Compound	Space group	Case	Functional	Remark	Highest phonon wavenumber at q = 0 (without LO–TO splitting) [cm^-1]	expt.
TiNiCuAl	F-43m, No. 216	at a pressure of 8 GPa	optB88-vdW	without LO-TO splitting	320	-
Mg2GeO4	Imma	on the lattice of Mg2SiO4	DFT (PBEsol)	without LO-TO splitting	828	unstrained Mg2GeO4 (Fd-3m): highest zone-centre phonon = 777 cm⁻¹ (powder, Raman)
AlSbO4	Cmcm, No. 63	-	r2SCAN meta-GGA	without LO-TO splitting	855	-
LiCu3	Pm-3m, No. 221	under +1.2% shear between [110] and [001]	DFT (PBEsol)	without LO-TO splitting	442	-
ZrMoS4	Pm, No. 6	biaxial ε∥ = +1.5%, (001) plane	r2SCAN+D3(BJ)	without LO-TO splitting	386	-
AgZnPO4	I-4	+1.6% biaxial strain in the (001) plane	r2SCAN+D3(BJ)	without LO-TO splitting	1025	-
GaAl3N2Bi2	Cmm2, No. 35	in the unit cell of GaAl3N2Sb2	HSE06 hybrid DFT	without LO-TO splitting	787	-
Na2HgSiSe4	I-42m, No. 121	-	PET-OMat-S (machine-learned potential)	without LO-TO splitting	383	-
V	P6/mmm, No. 191	-	r2SCAN meta-GGA	without LO-TO splitting	272	-
FeGa	Pm-3m, No. 221	in the unit cell of FeAl	SevenNet-0 (machine-learned potential)	without LO-TO splitting	179	-
Nb5VIn2	I4/mmm, No. 139	-	HSE06 hybrid DFT	without LO-TO splitting	254	-
Br2ICl	C2/m, No. 12	biaxial ε∥ = +1.5%, (001) plane	rVV10	doubtful: it relaxed to a cell whose proportions differ from the given one's by over 8%; without LO-TO splitting	239	-
Cd2Si	Fm-3m, No. 225	-	r2SCAN meta-GGA	without LO-TO splitting	177	-
In3AlAs2P2	P3m1, No. 156	-	r2SCAN meta-GGA	without LO-TO splitting	364	-
MgAl2GeO6	R3	-	r2SCAN meta-GGA	without LO-TO splitting	741	-
PdAl2	Fm-3m, No. 225	-	EAM (force field)	without LO-TO splitting	210	-
CrB-type ScSi	-	-	r2SCAN meta-GGA	without LO-TO splitting	394	-
NaBrCl2	P63/mmc	-	PBEsol+D4	without LO-TO splitting	319	-
Zn4SSe2Te	P4/mmm, No. 123	-	SevenNet-l3i5 (machine-learned potential)	without LO-TO splitting	235	-
K2NiF4-type Ca2SiO4	-	under +1.5% shear between [001] and [100]	HSE06 hybrid DFT	without LO-TO splitting	741	-
BeHg3TeS3	R3m, No. 160	-	MACE-MPA-0 (machine-learned potential)	without LO-TO splitting	442	-
Sc4P3Se	Pm-3m, No. 221	-	DFT (PBEsol)	without LO-TO splitting	321	-
MnIn	P4/mmm, No. 123	-	HSE06 hybrid DFT	doubtful; without LO-TO splitting	171	-
Cd5Se3Te2	R3m, No. 160	uniaxially strained by +0.75% along [0001]	MACE-MPA-0 (machine-learned potential)	without LO-TO splitting	177	-
InGa5AlSb7	R3m, No. 160	-	PET-OMat-S+D3(BJ) (machine-learned potential)	without LO-TO splitting	324	-
BiF3	Cmcm, No. 63	-	vdW-DF-C09	without LO-TO splitting	432	-
Ru2AgGa4	I4/mmm, No. 139	-	PET-OMat-S (machine-learned potential)	without LO-TO splitting	237	-
MgCd2S2Se	I-4m2	-	DFT (PBEsol)	without LO-TO splitting	336	-
Au2SiS3	Cmc21	-	r2SCAN+D3(BJ)	without LO-TO splitting	546	-
AlSeH	P1	on the lattice of GaSeH	MACE-MPA-0+D3(BJ) (machine-learned potential)	doubtful; without LO-TO splitting	4103	-
GaAlPSb	R3m	-	DFT (PBEsol)	without LO-TO splitting	378	-
LiMnSb	P4/nmm, No. 129	-	DFT (PBEsol)	not the ground state; without LO-TO splitting	322	-